| crystal | space group | system | functional | remark | result | measured |
|---|---|---|---|---|---|---|
| Ga2Os | Fddd | - | r2SCAN | - | formation enthalpy -0.20 eV atom⁻¹ | - |
| NiPdCo2 | P3m1 | - | MACE-MPA-0 (machine-learned potential) | - | shear modulus (VRH average) 71.95 GPa; isotropic Young's modulus in the Voigt–Reuss–Hill (VRH) scheme 191.4 GPa; stiffness matrix element C11 310.4 GPa; stiffness matrix element C12 156.2 GPa; stiffness matrix element C13 111.0 GPa; stiffness matrix element C33 313.1 GPa | - |
| CuRb2Cl2Br2 | P21/c | - | HSE06 | - | calculated largest energy gap near the Fermi level 2.965 eV | CuRb2Cl2Br2 (Cmce): optical gap 1.88 eV (powder, called the band gap by the source) |
| Y2NiPdSi | Cm | - | PET-OMat-S (machine-learned potential) | - | formation energy referenced to the Immm phases of Y2Ni2Si and Y2Pd2Si -1.368 meV/atom | - |
| GaAl3BAs5 | Imm2 | (010) surface, 7.7 Å film | HSE06 | - | average distance from each atom to its closest neighbor 2.328 Å; distance between the top and bottom atomic planes of the slab 6.898 Å; minimum interatomic distance 2.039 Å | - |
| C49 ZrSi2 | - | (100) surface, 5.5 Å film | PET-OMAD-S (machine-learned potential) | - | E_surf 2.03 J/m2 | - |
| Al3AgTa2 | P63/mmc | (10-10) surface, 13.4 Å film | r2SCAN | - | E_surf 2.17 J/m2 | - |
| AlZnCuBa | R3m | neutral interstitial hydrogen atom, 32-atom cell, from the pure elements | HSE06 | doubtful: it includes the strain energy of another functional's geometry | defect formation energy -0.71 eV | - |